Calculated properties

Ba2PbO3 in P-1, No. 2 was studied in HSE, where its theoretical least direct gap equals 3.73 eV, its theoretical band gap with spin-orbit coupling equals 3.61 eV and its theoretical least direct gap with spin-orbit coupling equals 3.70 eV.
Pt2Ga2O7 in Fd-3m was studied in HSE, where its theoretical least direct gap equals 4.38 eV, its theoretical band gap with spin-orbit coupling equals 4.25 eV and its theoretical least direct gap with spin-orbit coupling equals 4.25 eV.
Within r2SCAN+U, RbHgPuCl6 in P-31c is found to have a theoretical least direct gap of 1.98 eV and a theoretical band gap with spin-orbit coupling of 1.65 eV.
Fr2ZnF5 in P4/mmm, No. 123 was studied in r²SCAN, where its theoretical least direct gap equals 0.23 eV and its theoretical band gap with spin-orbit coupling equals 0.23 eV.
(H3O)Cl·5H2O in Pbcm was studied in HSE, where its theoretical least direct gap equals 6.83 eV and its theoretical band gap with spin-orbit coupling equals 6.77 eV.
Within r2SCAN+rVV10, C14H8Cl2N2O4 in P-1 is found to have a theoretical least direct gap of 1.43 eV.
SrHAt in P4/nmm, No. 129 was studied in HSE, where its theoretical least direct gap equals 3.88 eV, its theoretical band gap with spin-orbit coupling equals 2.93 eV and its theoretical least direct gap with spin-orbit coupling equals 3.18 eV.
Within HSE, AgBiW2O8 (silver bismuth tungstate) in C2/m, No. 12 is found to have a theoretical least direct gap of 3.99 eV, a theoretical band gap with spin-orbit coupling of 3.36 eV and a theoretical least direct gap with spin-orbit coupling of 3.50 eV.
Within r²SCAN, Zr2ON2 in P1, No. 1 is found to have a theoretical least direct gap of 2.22 eV.
Ba4CeMn3O12 in R-3m, No. 166 was studied in HSE, where its theoretical least direct gap equals 3.81 eV.
Within HSE, M-antimony(III) oxyfluoride is found to have a theoretical least direct gap of 4.37 eV, a theoretical band gap with spin-orbit coupling of 4.34 eV and a theoretical least direct gap with spin-orbit coupling of 4.34 eV.
KTh2V3O12 in C2/c, No. 15 was studied in HSE, where its theoretical least direct gap equals 4.99 eV, its theoretical band gap with spin-orbit coupling equals 4.94 eV and its theoretical least direct gap with spin-orbit coupling equals 4.99 eV.
Within HSE, TiSnF6 in P2/c is found to have a theoretical least direct gap of 4.33 eV, a theoretical band gap with spin-orbit coupling of 4.32 eV and a theoretical least direct gap with spin-orbit coupling of 4.32 eV.
SrYNpO6 in P-31c, No. 163 was studied in r²SCAN, where its theoretical least direct gap equals 1.55 eV and its theoretical band gap with spin-orbit coupling equals 1.20 eV.
C8H4N2S2 in P2_1/c, No. 14 was studied in HSE, where its theoretical least direct gap equals 3.73 eV and its theoretical band gap with spin-orbit coupling equals 3.72 eV.
Within r2SCAN+rVV10, Hg2ReBr8 in C2/m, No. 12 is found to have a theoretical least direct gap of 1.28 eV and a theoretical band gap with spin-orbit coupling of 1.13 eV.
Within HSE, KSb2F7 in P2_1/c, No. 14 is found to have a theoretical least direct gap of 5.50 eV, a theoretical band gap with spin-orbit coupling of 5.46 eV and a theoretical least direct gap with spin-orbit coupling of 5.47 eV.
Sr2Cu3O4Br2 in I4/mmm, No. 139 was studied in HSE, where its theoretical least direct gap equals 3.51 eV.
Within HSE, CsRb2Cl3 in P-3m1, No. 164 is found to have a theoretical least direct gap of 6.31 eV and a theoretical band gap with spin-orbit coupling of 6.27 eV.
HfF4 in I41/amd was studied in HSE, where its theoretical least direct gap equals 9.07 eV, its theoretical band gap with spin-orbit coupling equals 9.05 eV and its theoretical least direct gap with spin-orbit coupling equals 9.06 eV.
Within HSE, AuGaCr4S8 in F-43m, No. 216 is found to have a theoretical least direct gap of 1.55 eV and a theoretical band gap with spin-orbit coupling of 1.52 eV.
In the lab, CdZn4S5 (alloy, F-43m) shows a band gap of 3.25 eV (film, 190 nm, optical absorption). CdZn4S5 in P3m1, No. 156 was studied in HSE, where its theoretical least direct gap equals 2.57 eV and its theoretical band gap with spin-orbit coupling equals 2.55 eV.
Fr2AgScCl6 in Fm-3m, No. 225 was studied in HSE, where its theoretical least direct gap equals 4.95 eV, its theoretical band gap with spin-orbit coupling equals 4.88 eV and its theoretical least direct gap with spin-orbit coupling equals 4.92 eV.
Within HSE, C16H12N2O in P-1, No. 2 is found to have a theoretical least direct gap of 3.78 eV and a theoretical band gap with spin-orbit coupling of 3.73 eV.
Ba2CuMgFe2F14 in C2/c, No. 15 was studied in r2SCAN+U, where its theoretical least direct gap equals 3.26 eV.
PaHTe2 in R3m, No. 160 was studied in HSE, where its theoretical least direct gap equals 1.84 eV, its theoretical band gap with spin-orbit coupling equals 1.33 eV and its theoretical least direct gap with spin-orbit coupling equals 1.65 eV.
CsNiGaF6 in P312, No. 149 was studied in HSE, where its theoretical least direct gap equals 6.56 eV.
Within HSE, La4NiS7 in C2/m, No. 12 is found to have a theoretical least direct gap of 1.53 eV.
Within HSE, Mg4N2S in Cmcm is found to have a theoretical least direct gap of 2.60 eV and a theoretical band gap with spin-orbit coupling of 2.46 eV.
Experimentally, Bi2MoO6 (Pca21) has a band gap of 2.7 eV (aurivillius). Within GW (G0W0@r2SCAN), Bi2MoO6 in Pca21 is found to have a theoretical least direct gap of 3.68 eV, a quasiparticle weight at valence top of 0.75, a quasiparticle weight at conduction bottom of 0.77, a theoretical band gap with spin-orbit coupling of 3.62 eV and a theoretical least direct gap with spin-orbit coupling of 3.66 eV.
TlCe(CO3)2 in C2/c, No. 15 was studied in r2SCAN+U, where its theoretical least direct gap equals 2.04 eV and its theoretical band gap with spin-orbit coupling equals 2.00 eV.
Within HSE, C8H21NO3Se in P-1, No. 2 is found to have a theoretical least direct gap of 6.09 eV and a theoretical band gap with spin-orbit coupling of 6.07 eV.